First-principles data

Crystal	Space group	Case	Theory	Remark	Result	experimental value
ordered Hg₀.₅Zn₀.₅S	No. 156	+3% biaxial strain in the (11-20) plane, other dimensions held	PET-OMat-S (machine-learned potential)	-	E(ε) − E(0) 16.52 meV atom⁻¹; average of the two in-plane principal stresses (tension taken as positive) 3.527 GPa	-
ordered MnGa₀.₆Al₀.₄	No. 12	spins ferromagnetic	LDA	-	net magnetic moment μ 1.3 μB per atom	-
WZrBi₂O₈	No. 5	-1.2% biaxial strain in the (010) plane	GGA-PBEsol	-	distance from zirconium to the furthest atom in its first coordination sphere 2.271 angstrom; perpendicular strain ε⊥ along the (010) normal 1.169 %	-
InAuFeZr	No. 99	-	GGA-PBEsol	-	net magnetic moment μ 0.3 μB per atom	-
ordered NaCl₀.₈I₀.₂	No. 123	-	GGA-PBE	-	lowest ω_opt(Γ) (< 0 if imaginary) -43.88 cm^-1	-
Ru2Ni2CuAl5	P2/m	-1.2% uniaxial strain along [001]	GGA-PBEsol	-	volume per atom 12 Å³ per atom	-
ZrSiO₄	No. 26	-	GGA-PBE	-	volume per atom 11 Å³ per atom	ZrSiO4 (I41/amd): volume = 10.99 Å³/atom (diffraction)
GaSe	-	2D sheet	PW91	doubtful	hole eff. mass (directional harmonic avg.) 3.688 m0	-
AlInAsP	No. 25	-	GGA-PBE	-	volume per atom 25 Å³ per atom	-
Hf₂MgO₅	No. 63	-0.5% biaxial strain in the (010) plane	GGA-PBEsol	-	CBM effective mass 0.49 m0	-
CdKSb	No. 129	+1.5% uniaxial strain along [110]	SevenNet-0+D3(BJ) (machine-learned potential)	-	E(ε) − E(0) 0.399 meV atom⁻¹; uniaxial stress σ (positive in tension) 0.271 GPa	-
Zn₂Cd₂S₃Se	No. 156	+1.5% biaxial strain in the (0001) plane, other dimensions held	MACE-MPA-0 (machine-learned potential)	-	lowest ω_opt(Γ) (< 0 if imaginary) 20.05 cm^-1	-
MoIrO₄	No. 65	-	GGA-PBE	not the ground state	lowest ω_opt(Γ) (< 0 if imaginary) 116.6 cm^-1	-
InAlSc₂Y₂Sb₆	No. 10	-	LAK	-	density of states within about 0.4 eV of the Fermi energy 0.352 states/eV per atom	-
pyrochlore Rh₂Bi₂O₇	-	-	r²SCAN	-	density of states within about 0.4 eV of the Fermi energy 0.383 states/eV per atom	-
W3MoTe8	P-6m2	-2.4% uniaxial strain along [11-20]	GGA-PBE	-	computed minimum direct energy gap 1.001 eV	-
CdPbS₂O₆	No. 6	-0.75% biaxial strain in the (001) plane	revPBE	-	hole eff. mass (directional harmonic avg.) 1.681 m0	-
WS2	-	sheet	GGA-PBEsol	-	EA 3.8 eV	-
In₂CdGeO₆	No. 187	at 16 GPa	GGA-PBE	-	length of lattice vector a 3.458 angstrom; length of lattice vector c 11.83 angstrom; mass per unit volume 6.923 g/cm^3; avg. NN distance rNN 1.968 angstrom; minimum first-shell distance around Cd 1.996 angstrom; distance from cadmium to the furthest atom in its first coordination sphere 1.996 angstrom	-
AlB6N7	Fmm2	at 1 GPa	GFN1-xTB (tight binding)	-	hole eff. mass (directional harmonic avg.) 1.825 m0	-
SbAlO₃	No. 99	at 0.5 GPa	HSE06@PBE	-	computed band-gap energy 2.2 eV	-
TlFeO3	R-3c	-	PET-OMat-S (machine-learned potential)	-	volume per atom 12 Å³ per atom	TlFeO3 (Pnma): volume = 11.28 Å³/atom (diffraction)
cooperite (PtS)	-	-	WC	-	lowest ω_opt(Γ) (< 0 if imaginary) 104.8 cm^-1	-
Ge₂SbInTe₅	No. 156	-2.4% biaxial strain in the (0001) plane	r²SCAN	-	density of states within about 0.4 eV of the Fermi energy 0.253 states/eV per atom	-